DFT results

| Formula | Symmetry | Case | Method | Result | experimental value |
|---|---|---|---|---|---|
| ZnAg2GeTe4 | #82 | - | Boltzmann equation in r²SCAN+rVV10 | coherence fraction κC/(κP + κC) at room temperature in vdW-corrected r2SCAN 7.00 %; κL,max/κL,min at room temperature (r2SCAN, BTE) 1.06; κ_lat along the lowest-conductivity axis (T = 300 K, BTE, r²SCAN) 1.18 W/m-K; mean phonon Γ/ω (r2SCAN+vdW, 300 K) 4.0 %; orientation-averaged phonon thermal conductivity at room temperature from r²SCAN Boltzmann transport calculations 1.23 W/m-K | - |
| rubidium niobate | #160 | - | r²SCAN | atomic volume 13.7 Å3/atom | RbNbO3 (P-1): volume = 17.24 Å³/atom (diffraction) |
| MnCdO2 | #122 | - | r²SCAN+U | site magnetic moment (max.) 4.02 Bohr magnetons; magnetization 0.00 T; energy by which FM order is favored over the best competing order -61 meV per magnetic atom | - |
| AlZnAsSe | #160 | temperature: 300 | Boltzmann equation in PET-MAD, on a structure that the potential relaxed and DFT didn't | coherence fraction κC/κL at room temperature (MLIP, BTE) 0.40 %; four-phonon scattering fraction for heat-carrying phonons at room temperature (BTE, MLIP) 11.1 %; phonon mean free path at 50% cumulative lattice thermal conductivity at room temperature (BTE, machine-learning potential) 106.3 nm; lattice thermal conductivity κa at room temperature (Boltzmann transport, ML potential) 20.06 W/m-K; lattice thermal conductivity κb at room temperature from BTE calculations with an ML potential 20.06 W/m-K; lattice contribution to the c-axis thermal conductivity at room temperature from Boltzmann transport theory with a machine learning potential (MLP) 17.63 W/m-K | - |
| Be3ZnSe4 | #215 | - | full matrix elements in PBEsol, on HSE06's bands | hole mobility μh (full matrix elements) 120 cm²/(V s) | - |
| (10-17) Pb5Pd2Te2 surface | #166 | - | r²SCAN+rVV10 | vacuum work function 4.19 eV | - |
| MnCo2BaO6 | #148 | - | r²SCAN+U | atomic volume 13.0 Å3/atom | - |
| SbBO6Te | #159 | - | r²SCAN+rVV10 | formation energy -1.68 eV/atom | - |
| Bi2PtSr4 | #122 | - | r²SCAN+rVV10 | shear modulus μ 17 GPa; elastic modulus 43 GPa | - |
| wurtzite-kesterite AZTS | - | - | r²SCAN | bulk modulus B0 61 GPa | - |
| TaHf2O2N3 | #63 | - | r²SCAN | Debye-averaged speed of sound 3.46 km/s; fastest elastic wave speed in any crystal direction 6.53 km/s; minimum sound velocity over all directions 2.12 km/s; acoustic impedance Z (polycrystal) 56.6 MRayl; Cahill minimum thermal conductivity κ_min at room temperature 1.04 W/m-K | - |
| (111) TiMnSiO5 surface | #15 | - | r²SCAN+U | surface energy γ 1.03 J m⁻² | - |